Ag2NaLiO2 (space group No. 15) | GGA-PBEsol | computed bandgap 1.05 eV
beta-Ge3N4 (space group P63/m), (0001) surface, 7.8 Å film | WC | computed bandgap 0.54 eV
wurtzite BP (space group No. 186), (11-20) facet, film 6.3 angstroms in thickness | PBE+D3(BJ) | computed bandgap 1.32 eV [measured: bulk BP (F-43m): band gap = 2.0 eV (300 K)]
Sb2SeTe2 (space group No. 160), two-dimensional crystal, N = 3 layers | HSE06@PBE | computed bandgap 0.31 eV [measured: bulk Sb2SeTe2 (alloy, R-3m): band gap = 0.42 eV (98 K, FTIR)]
BiSb3SeTe5 (space group No. 8), two-dimensional crystal, N = 2 layers | HSE | computed bandgap 0.60 eV
VMo2WSO7 (space group No. 8) | r²SCAN | computed bandgap 0.00 eV
Al3PAs2 (space group No. 156), (11-20) facet, film 7.9 angstroms in thickness | HSE03 | computed bandgap 1.66 eV
wurtzite SiC, (10-10) facet, H-passivated thin film, t = 13.4 Å | HSE06@PBE | computed bandgap 3.60 eV [measured: bulk SiC (2H, P63mc): band gap = 3.3 eV (indirect)]
Sn4PbSe5 (space group No. 139), (100) facet, film 8.5 angstroms in thickness | GGA-PBEsol | computed bandgap 0.64 eV
ScVAs2Cl2 (space group Pm), sheet, 1 layer | PBE+D3(BJ) | computed bandgap 0.00 eV
AlSb | MS2 | computed bandgap 1.51 eV [measured: band gap = 1.6 eV (sphalerite, 298 K)]
TaY2LaO7 (space group No. 63) | rSCAN | computed bandgap 3.80 eV
Bi2Te2S (space group R3m) | HSE06@PBE | computed bandgap 0.97 eV [measured: Bi2Te2S (R-3m): band gap = 0.22 eV (polycrystal, from the Seebeck coefficient against temperature)]
NbW3C3 (space group No. 8) | GGA-PBE | computed bandgap 0.00 eV
2H-AlP, (11-20) facet, film 9.6 angstroms in thickness | GLLB-SC | computed bandgap 3.34 eV [measured: bulk AlP (zincblende, F-43m): band gap = 2.41 eV (298 K, indirect)]
Ga4Al2P2As3Sb (space group No. 8) | HSE06@PBE | computed bandgap 1.14 eV
Ga3PAs2 (space group No. 156), (11-20) facet, film 7.9 angstroms in thickness | PBE0@PBE | computed bandgap 2.35 eV
ZrHf2S6 (space group No. 12), two-dimensional crystal, 1 ML | PBE+rVV10L | computed bandgap 1.14 eV
zinc-blende ZnS (space group No. 216), (110) facet, film 3.8 angstroms in thickness | r²SCAN | computed bandgap 3.34 eV [measured: bulk ZnS (zincblende, F-43m): band gap = 3.68 eV (300 K)]
PtGe2 (space group No. 58), (010) facet, film 9.3 angstroms in thickness | optB86b-vdW | computed bandgap 0.00 eV [measured: bulk PtGe2 (Pnnm): band gap = 0 eV (metallic, no gap)]
GaIn2AlAs3P (space group No. 8) | GW (G0W0@PBE) | computed bandgap 1.07 eV
body-centered cubic V, (110) facet, film 12.7 angstroms in thickness | r²SCAN | computed bandgap 0.00 eV [measured: bulk V (Im-3m): band gap = 0 eV (a metal, no gap)]
ZnGeN2 (space group No. 160), (11-20) facet, film 8.1 angstroms in thickness | DFT-LDA | computed bandgap 0.39 eV [measured: bulk ZnGeN2 (Pna21): band gap = 3.2 eV]
2H-SnS2 | HSE06@PBE | computed bandgap 2.04 eV [measured: band gap = 2.28 eV (single crystal, 300 K, indirect, XPS and IPES)]
Ag2Na3Cl5 (space group No. 12), (100) facet, film 22.9 angstroms in thickness | GGA-PBE | computed bandgap 2.36 eV
WNbSe4 (space group No. 12) | DFT-LDA | computed bandgap 0.00 eV
anatase HfO2 | HSE06@PBE | computed bandgap 6.25 eV [measured: HfO2 (phase not stated): band gap = 5.8 eV]
NbYO4 (space group No. 44), (010) facet, film 6.6 angstroms in thickness | HSE06@PBE | computed bandgap 5.57 eV [measured: bulk NbYO4 (monoclinic fergusonite, C2/c): band gap = 4.55 eV (powder, UV-vis diffuse reflectance)]
In2Te5 (space group No. 36) | PBE+D3(BJ) | computed bandgap 0.59 eV
Si3GeSn2 (space group No. 119), (100) facet, H-passivated thin film, t = 4.1 Å | DFT-LDA | computed bandgap 1.38 eV
Al2BAs3 (space group No. 156) | HSE | computed bandgap 1.03 eV
LiOH (space group No. 129), two-dimensional crystal, 1 ML | HSE06@PBE | computed bandgap 5.62 eV